1. NaAu3Ga4S8 [Pbam]: G0W0 with the Wannier-Mott model (from r2SCAN) (remark: with the binding by the Wannier-Mott model) computed Eg^opt (G0W0+BSE) 3.03 eV
2. Lu2O3 [Pbcn]: G0W0 with the Bethe-Salpeter equation (from r2SCAN) (remark: estimated for the indirect exciton, with the direct one at 6.13 eV) computed Eg^opt (G0W0+BSE) 5.99 eV [experiment: Lu2O3 (Ia-3): band gap = 5.5 eV (optical edge)]
3. ilmenite-type ZnSnO3: G0W0 with the Wannier-Mott model (from r2SCAN) (remark: with the binding by the Wannier-Mott model) computed Eg^opt (G0W0+BSE) 3.57 eV, lowest direct exciton energy (G0W0+BSE) 3.68 eV [experiment: optical gap = 3.7 eV (at an unstated temperature, by optical absorption)]
4. Na4Zn3V3O12Cl [P-43n]: G0W0 with the Bethe-Salpeter equation (from r2SCAN) computed Eg^opt (G0W0+BSE) 3.94 eV, lowest direct exciton energy (G0W0+BSE) 3.94 eV, computed binding energy of the exciton associated with the optical gap 2.25 eV
5. NaSbSeS [Cc]: G0W0 with the Wannier-Mott model (from r2SCAN) (remark: with the binding by the Wannier-Mott model) computed Eg^opt (G0W0+BSE) 2.05 eV, lowest direct exciton energy (G0W0+BSE) 2.11 eV
6. (S2)(AsCl3) [P-1]: G0W0 with the Bethe-Salpeter equation (from r2SCAN) computed Eg^opt (G0W0+BSE) 0.86 eV, lowest direct exciton energy (G0W0+BSE) 0.90 eV, computed binding energy of the exciton associated with the optical gap 1.77 eV
7. Ga2AlP3 [I-4m2]: G0W0 with the Wannier-Mott model (from r2SCAN) (remark: estimated for the indirect exciton, with the direct one at 2.72 eV, and with the binding by the Wannier-Mott model) computed Eg^opt (G0W0+BSE) 2.47 eV
8. Tl2ZrTa2WO11 [P-1]: G0W0 with the Bethe-Salpeter equation (from r2SCAN) (remark: estimated for the indirect exciton, with the direct one at 2.97 eV) computed Eg^opt (G0W0+BSE) 2.88 eV
9. Sc3IrO6 [R-3]: G0W0 with the Bethe-Salpeter equation (from r2SCAN) computed Eg^opt (G0W0+BSE) 2.81 eV, lowest direct exciton energy (G0W0+BSE) 2.81 eV, lowest singlet exciton binding energy based on G0W0 quasiparticle energies 1.30 eV
10. AcGaN2 [P3_121]: G0W0 with the Wannier-Mott model (from r2SCAN) (remark: estimated for the indirect exciton, with the direct one at 3.21 eV, and with the binding by the Wannier-Mott model) computed Eg^opt (G0W0+BSE) 2.98 eV
11. YHSe [P-6m2]: G0W0 with the Wannier-Mott model (from r2SCAN) (remark: estimated for the indirect exciton, with the direct one at 3.22 eV, and with the binding by the Wannier-Mott model) computed Eg^opt (G0W0+BSE) 2.72 eV
12. GeSe2 [I-42d]: G0W0 with the Wannier-Mott model (from r2SCAN) (remark: with the binding by the Wannier-Mott model) computed Eg^opt (G0W0+BSE) 3.00 eV, lowest direct exciton energy (G0W0+BSE) 3.06 eV [experiment: GeSe2 (amorphous): optical gap = 2.25 eV]
13. GeSiB5 [C2]: G0W0 with the Wannier-Mott model (from r2SCAN) (remark: estimated for the indirect exciton, with the direct one at 2.71 eV, and with the binding by the Wannier-Mott model) computed Eg^opt (G0W0+BSE) 2.02 eV
14. PdRe2O8 [C222_1]: G0W0 with the Bethe-Salpeter equation (from r2SCAN) computed Eg^opt (G0W0+BSE) 1.85 eV, lowest direct exciton energy (G0W0+BSE) 1.85 eV, computed binding energy of the exciton associated with the optical gap 1.41 eV
15. SrHg3Ti4O12 [Im-3]: G0W0 with the Wannier-Mott model (from r2SCAN) (remark: with the binding by the Wannier-Mott model) computed Eg^opt (G0W0+BSE) 3.10 eV, lowest direct exciton energy (G0W0+BSE) 3.10 eV
16. RbBaSnNbO6 [F-43m]: G0W0 with the Bethe-Salpeter equation (from r2SCAN) computed Eg^opt (G0W0+BSE) 4.13 eV, lowest direct exciton energy (G0W0+BSE) 4.18 eV, computed binding energy of the exciton associated with the optical gap 0.84 eV
17. BPH4 [Amm2]: G0W0 with the Bethe-Salpeter equation (from r2SCAN) computed Eg^opt (G0W0+BSE) 6.10 eV, lowest direct exciton energy (G0W0+BSE) 6.18 eV, computed binding energy of the exciton associated with the optical gap 1.05 eV
18. ZrOS [P2_13]: G0W0 with the Bethe-Salpeter equation (from r2SCAN) (remark: estimated for the indirect exciton, with the direct one at 4.15 eV) computed Eg^opt (G0W0+BSE) 3.46 eV